Mg2Mn(CN2)3 (P63/mcm) was studied in r2SCAN meta-GGA, where its heat of formation equals -0.60 eV/atom.

A (111̄) slab of monoclinic NaSrCaGeN₃ (No. 15) was studied in r2SCAN meta-GGA, where its specific surface energy equals 0.86 J/m².

orthorhombic TcMn₃B₄ (No. 36) was studied in DFT (PBEsol), where its phonon-limited resistivity along the most conductive direction at 300 K equals 55.38 μΩ·cm, its average current spin polarisation with electron–phonon scattering alone equals -72 %, its magnitude of the mean spin polarization P of the phonon-limited conductivity equals 72 % and its maximum spin polarization of the phonon-limited current over all directions equals 78 %.

orthorhombic MgTiSb₂O₈ (No. 65) was studied in r2SCAN meta-GGA, where its heat of formation equals -2.27 eV/atom.

orthorhombic Cu₅Si₃ (No. 55) was studied in r2SCAN meta-GGA, where its volume equals 12.1 Å^3/atom.

Within DFT (PBEsol), monoclinic Ni₅CoS₄ (No. 5) is found to have a compression modulus of 155 GPa.

Within r2SCAN+D4, orthorhombic niobium(IV) iodide (No. 36) is found to have a heat of formation of -0.58 eV/atom. When it is measured, the formation enthalpy is -260 kJ/mol, or -0.539 eV/atom.

Within r2SCAN, harmonic, monoclinic Rb₂UWSb₂O₁₂ (No. 12) (element: Rb) is found to have a r2SCAN frequency of the lowest optical mode at Γ (negative values denote imaginary frequencies) of 18 cm^-1, a r2SCAN wavenumber of the highest optical mode at Γ excluding the non-analytical term of 923 cm^-1, a DFT (r2SCAN) frequency of the lowest-lying period-doubling lattice mode (imaginary taken as negative) of 16 cm^-1, a wavenumber of the largest imaginary mode at the r²SCAN level (written as negative, 0 if absent) of 0 cm^-1, a highest phonon frequency calculated with r2SCAN of 932 cm^-1 and a mean phonon wavenumber at the r²SCAN level of 335 cm^-1.

orthorhombic HgCdAsBr (No. 51) was studied in r2SCAN+rVV10, where its electron effective mass for density of states calculations equals 0.19 m0, its hole DOS mass equals 2.30 m0, its smallest vertical gap to the next band up among states near the conduction band edge equals 0.83 eV, its m*e along the lightest axis equals 0.13 m0, its electron effective mass in the heaviest direction equals 0.29 m0 and its energy separation between the CBM and the opposite-spin conduction band edge equals 0.00 eV.

rhombohedral Mg₂SnBi₄ (No. 160) was studied in r2SCAN meta-GGA, where its heat of formation equals -0.06 eV/atom.

Na4Eu(CN2)3 (Im-3m) was studied in r2SCAN meta-GGA, where its ρ equals 3.02 g/cm^3, its energy relative to competing phases equals 14 meV/atom and its cohesive energy equals 4.82 eV/atom.

Na4CaFe3(PO4)4 (P-1) was studied in a learned potential, harmonic, on a structure that the potential relaxed and DFT didn't, where its minimum optical mode frequency at Γ from a machine-learning force field (MLFF, imaginary modes negative) equals 69 cm^-1, its MLIP highest zone-center phonon frequency without the non-analytical correction equals 1143 cm^-1, its MLIP-predicted frequency of the softest cell-doubling mode (negative for an unstable mode) equals -28 cm^-1, its largest imaginary phonon frequency from a machine-learning potential (given as negative, 0 if none) equals -28 cm^-1 and its highest phonon frequency from a machine-learned interatomic potential equals 1165 cm^-1.

monoclinic In₂TiMoO₈ (No. 3) was studied in r2SCANh, where its heat of formation equals -2.30 eV/atom.

ThSiO4 (I41/a) was studied in r2SCAN meta-GGA, where its heat of formation equals -3.58 eV/atom. When ThSiO4 (I41/amd) is measured, the formation enthalpy is -2144 kJ/mol (powder, 298 K, oxide melt solution calorimetry).

ZrSb4O8 (P-4b2) was studied in Meep, on r2SCAN+rVV10 with the gap of HSE06, where its wire-grid PER at 193 nm equals 52.9 dB and its wire-grid transmission for the passed polarisation at 193 nm equals 27 %.

The (112) surface of Pd5GeSb (P4/mmm) was studied in r2SCAN+rVV10, where its E_vac − EF equals 4.88 eV.

Within DFT (PBEsol), orthorhombic TaRe₂B (No. 63) is found to have a heat of formation of -0.44 eV/atom.

Within r2SCAN meta-GGA, a (112̄) slab of orthorhombic KCo₄Te₄ (No. 38) is found to have a specific surface energy of 0.26 J/m².

Within HSE06 hybrid DFT, tetragonal SrCdO₂ (No. 141) is found to have a computed minimum direct energy gap of 3.42 eV.

rhombohedral In₇Ge₂P₇ (No. 160) was studied in r2SCAN+rVV10, where its modulus of rigidity (G) equals 34 GPa and its Young's modulus of elasticity equals 88 GPa.

A (110) slab of tetragonal Mo₂TcGe (No. 131) was studied in DFT (PBEsol), where its E_vac − EF equals 4.54 eV.

rhombohedral Ag₃Cd₃Ga₁₁Te₂₀ (No. 146) was studied in r2SCAN+rVV10, where its computed energy band gap equals 1.37 eV.

Within r2SCAN meta-GGA, monoclinic ZrSn₃O₈ (No. 10) is found to have a ρ of 6.47 g/cm^3, an energy relative to competing phases of 20 meV/atom and a cohesive energy of 5.50 eV/atom.

trigonal CeThPO₂ (No. 156) (temperature: 300) was studied in Boltzmann equation in PET-OMat, on a structure that the potential relaxed and DFT didn't, where its fractional contribution of the wave-like channel to κph at T = 300 K from the BTE using a machine-learning potential (MLP) equals 1.55 %, its four-phonon scattering fraction for heat-carrying phonons at 300 K (BTE, MLIP) equals 3.5 %, its phonon mean free path at which the normalized cumulative κL reaches 0.5 (BTE with an MLFF, T = 300 K) equals 50.3 nm, its κph(300 K) along a from Boltzmann transport with a machine-learned force field equals 6.75 W/(m·K), its MLIP-BTE κl ∥ b at 300 K equals 6.75 W/(m·K) and its c-axis lattice thermal conductivity at 300 K from the Boltzmann transport equation with a machine-learned potential equals 5.95 W/(m·K).